Calculated properties

When strontium hafnium sulfide (Pnma, no. 62) is calculated with r²SCAN+rVV10, the mean atomic volume is 22 A^3/atom. When ZnThN2 (R-3m, no. 166) is calculated with r²SCAN+rVV10, the mean atomic volume is 18 A^3/atom. As measured, Bi7Ta3O18 (C2/m) has a volume of 14.47 Å³/atom (293 K, diffraction). When Bi7Ta3O18 (C2/m) is calculated with r2SCAN, the mean atomic volume is 15 A^3/atom. When LiScCl4 (P2/m, no. 10) is calculated with r²SCAN+rVV10, the mean atomic volume is 22 A^3/atom. Experiment gives SbAsO4 (P21/m) a volume of 14.65 Å³/atom (diffraction). We ran HSE06 on SbAsO4 (P21/m, no. 11) and found that its mean atomic volume is 16 A^3/atom. We ran r2SCAN on Pd5InGe (P4/nmm, no. 129) and found that its mean atomic volume is 16 A^3/atom. When LiYP2S6 (P-31c) is calculated with r²SCAN+D4, the mean atomic volume is 22 A^3/atom. Experiment gives LaCuS2 (P21/c) a volume of 20.86 Å³/atom (diffraction). We ran PBEsol on LaCuS2 (P3m1) and found that its mean atomic volume is 22 A^3/atom. We ran r2SCAN on Mg2RhP (Fm-3m, no. 225) and found that its mean atomic volume is 15 A^3/atom. We ran r²SCAN+U on Na2LiFeF6 (Fm-3m, no. 225) and found that its mean atomic volume is 12 A^3/atom. When LuAlN2 (P3m1) is calculated with r²SCAN+rVV10, the mean atomic volume is 12 A^3/atom. We ran r2SCAN on Na5PbSb (Cm, no. 8) and found that its mean atomic volume is 27 A^3/atom. When RbKTa2O6 (Cm) is calculated with r2SCAN, the mean atomic volume is 13 A^3/atom. When Sr2(SeO3)(TeO3) (P21/m, no. 11) is calculated with r2SCAN, the mean atomic volume is 16 A^3/atom. Experimentally, TiO2 (P42/mnm) has a volume of 10.41 Å³/atom (diffraction). We ran r2SCAN on titanium(IV) oxide(H) and found that its mean atomic volume is 13 A^3/atom. When Sc2TiIrPt2 (P4mm, no. 99) is calculated with PBEsol, the mean atomic volume is 16 A^3/atom. We ran r2SCAN on NaSbP2Se6 (R3, no. 146) and found that its mean atomic volume is 28 A^3/atom. We ran LDA on BaCaPt (Pnma, no. 62) and found that its mean atomic volume is 28 A^3/atom. When Li4CuCl5 (C2/c, no. 15) is calculated with r²SCAN+rVV10, the mean atomic volume is 16 A^3/atom. Experimentally, CuI (F-43m) has a volume of 29.08 Å³/atom (diffraction). When marshite (cuprous iodide) is calculated with r²SCAN+rVV10, the mean atomic volume is 27 A^3/atom. Measurements on ReO3 (Pm-3m) find a volume of 13.02 Å³/atom (diffraction). When rhenium(VI) oxide (Cmcm, no. 63) is calculated with r2SCAN, the mean atomic volume is 13 A^3/atom. We ran r2SCAN on NaGaF4 (Cmc21, no. 36) and found that its mean atomic volume is 13 A^3/atom. We ran r²SCAN+rVV10 on Cs2LiCrCl6 (Fm-3m, no. 225) and found that its mean atomic volume is 25 A^3/atom. Measurements on HCl (Cmc21) find a volume of 19.77 Å³/atom (diffraction). We ran r²SCAN+D4 on hydrogen chloride (P213, no. 198) and found that its mean atomic volume is 19 A^3/atom.